DFT results

| Formula | Symmetry | Case | Theory | Remark | Result | measured |
|---|---|---|---|---|---|---|
| cubic YFeO₃ | Pm3̄m | - | DFT-PBE | - | mean atomic volume 10.8 Å^3/atom | YFeO3 (Pnma): volume = 11.19 Å³/atom (diffraction) |
| Na2CoCrO4 | P-3m1 | - | DFT-PBE | doubtful | hole effective mass (harmonic mean over directions) 6.830 m_e; largest local spin magnetic moment μ_spin 2.828 Bohr magnetons | - |
| trigonal MgZnO₂ | P3m1 | - | GW (G0W0 from PBEsol) | - | calculated min. direct gap 3.534 eV | MgZnO2 (alloy, P63mc): band gap = 4.5 eV (film) |
| orthorhombic HfSnSi₂O₈ | Immm | - | DFT-PBEsol | - | calculated min. direct gap 2.515 eV | - |
| rhombohedral ZnSiN₂ | R3m | - | PBE+D3(BJ) | doubtful | static k value 10.8 | - |
| monoclinic Ga₄Al₄NP₇ | Cm | +3.6% shear strain between [001] and [010] | PET-OMAD-S (machine-learned potential) | - | strain-induced change in total energy 3.550 meV per atom; shear stress component 1.686 GPa | - |
| trigonal InAlN₂ | P3m1 | - | DFT (LDA) | - | lowest q = 0 optical phonon frequency ν_opt (minus sign if imaginary) 145.5 cm^-1 | - |
| trigonal SnC | P3m1 | - | DFT-PBEsol | - | heat of formation 0.75 eV atom⁻¹ | - |
| monoclinic Co₅Ge₂Si₃ | C2/m | - | DFT (r2SCAN) | - | density of states within about 0.2 eV of the Fermi energy 0.335 states/eV per atom; DOS spin polarization near EF -3.66 %; largest local spin magnetic moment μ_spin 0.926 Bohr magnetons | - |
| cubic Hf₃ZrN₄ | Pm3̄m | - | DFT (LDA) | - | mean atomic volume 11.2 Å^3/atom | - |
| HfZrTi2S8 | Cmm2 | - | revTPSS | doubtful: the gap is so narrow that the bands may be inverted | hole effective mass (harmonic mean over directions) 0.244 m_e | - |
| tetragonal Sr₃Ti₂HfO₉ | P4/mmm | +1.5% biaxial strain in the (001) plane | PET-OMat-S (machine-learned potential) | - | strain-induced change in total energy 6.243 meV per atom; ⟨σ∥⟩ (tension positive) 4.963 GPa | - |
| orthorhombic Fe₂CoPt | Amm2 | - | DFT-PBEsol | doubtful: it includes the strain energy of another functional's geometry | heat of formation -0.06 eV atom⁻¹ | - |
| cubic SrMg | Pm3̄m | on the lattice of SrHg | PBE+SOC | - | density of states within about 0.2 eV of the Fermi energy 0.806 states/eV per atom; Fermi velocity averaged over the Fermi surface 4.721 10⁵ m/s | - |
| rhombohedral Ru₄GeSi₃ | R3 | +3.6% biaxial strain in the (11-20) plane | DFT (r2SCAN) | - | strain-induced change in total energy 40.76 meV per atom; ⟨σ∥⟩ (tension positive) 12.82 GPa | - |
| MnFePtNi9 | P4mm | +4.5% shear strain between [001] and [110] | DFT-PBE | - | total magnetic moment per atom 0.99 μB per atom | - |
| In3Al2As5 | Cm | +3% biaxial strain in the (100) plane | DFT-PBE | - | mean atomic volume 28.1 Å^3/atom | - |
| cubic CaSrSn₂O₆ | Fm3̄m | - | MACE-MPA-0+D3(BJ) (machine-learned potential) | - | heat of formation -2.41 eV atom⁻¹ | - |
| Ge2Y2Te5 | P-3m1 | - | rVV10 | - | electron effective mass m* 0.18 m_e | - |
| orthorhombic VSn₂ | Fddd | +1.6% uniaxial strain along [010] | DFT-PBEsol | - | density of states within about 0.4 eV of the Fermi energy 0.700 states/eV per atom; strain-induced change in total energy 2.287 meV per atom; uniaxial stress (+ tensile, − compressive) 2.248 GPa | - |
| monoclinic TiNbGeSi₃ | C2 | - | SevenNet-0 (machine-learned potential) | - | compression modulus 140 GPa | - |
| hexagonal Sc₂CO | P6̄m2 | - | TPSS | - | calculated band gap Eg 0.00 eV | - |
| cubic AuSn₃ | Pm3̄m | - | DFT-PBE | - | compression modulus 59 GPa | - |
| AlB2-type NbB₂ | P6/mmm | +0.5% uniaxial strain along [1-100] | DFT (r2SCAN) | - | mean ε_trans -0.110 % | - |
| monoclinic Fe₃CoNi₂ | C2/m | +1% biaxial strain in the (001) plane | EAM (force field) | - | mean atomic volume 11.4 Å^3/atom | - |
| hexagonal MoAg | P6̄m2 | - | DFT-PBEsol | - | density of states within about 0.2 eV of the Fermi energy 0.733 states/eV per atom; Fermi velocity averaged over the Fermi surface 5.924 10⁵ m/s | - |
| TiSnSe4 | - | sheet, -1.5% biaxial strain in its plane | DFT-PBE | - | density of states within about 0.2 eV of the Fermi energy 0.210 states/eV per atom; strain-induced change in total energy 4.500 meV per atom; mean normal membrane stress (tension positive) -1.174 N/m | - |
| trigonal Hf₂GeSn | P3m1 | - | revTPSS | - | density of states within about 0.2 eV of the Fermi energy 0.829 states/eV per atom; Fermi velocity averaged over the Fermi surface 4.911 10⁵ m/s | - |
| orthorhombic Hf₃ZrS₈ | Immm | - | DFT-PBE | - | heat of formation -1.45 eV atom⁻¹ | - |
| rhombohedral Sn₂Ge₃ | R3̄m | -1.6% biaxial strain in the (0001) plane | DFT-PBE | - | unit-cell parameter a 4.265 Å; c lattice constant 53.48 Å; mass per unit volume 5.386 g/cm³; mean nearest-neighbour (NN) spacing 2.584 Å; minimum distance from Sn to its nearest neighbors 2.642 Å; maximum distance from Sn to its first-shell neighbors 2.875 Å | - |
| orthorhombic In₃CrMn₂O₉ | Cmcm | - | PBE+U | - | heat of formation -2.01 eV atom⁻¹ | - |
| Hf3SSe5 | - | sheet | DFT (LDA) | - | mean nearest-neighbour (NN) spacing 2.588 Å; thickness between the outermost atoms 3.164 Å; unit-cell parameter a 3.658 Å; length of lattice vector b 18.99 Å; mean distance d_avg of the 6 nearest atoms from the Hf site 2.614 Å | - |